First-principles data

| Compound | Symmetry | Case | Theory | Volume [Å³/atom] | experiment |
|---|---|---|---|---|---|
| Ta3Au intermetallic | Cmmm, orthorhombic | at 8 GPa | PBEsol | 16.7 | Ta3Au (Pm-3n) at ambient pressure: volume 17.78 Å³/atom (diffraction) |
| Y2CuZn4Ga3 intermetallic | P-4m2, tetragonal | - | PET-OMat-S (machine-learned potential) | 18.1 | - |